Simulation summary

Q: What does DFT-PBE give for alpha-PbO2 (No. 60)?
A: The volume is 14.4 Å^3/atom.
When it is measured, the volume is 13.49 Å³/atom (diffraction).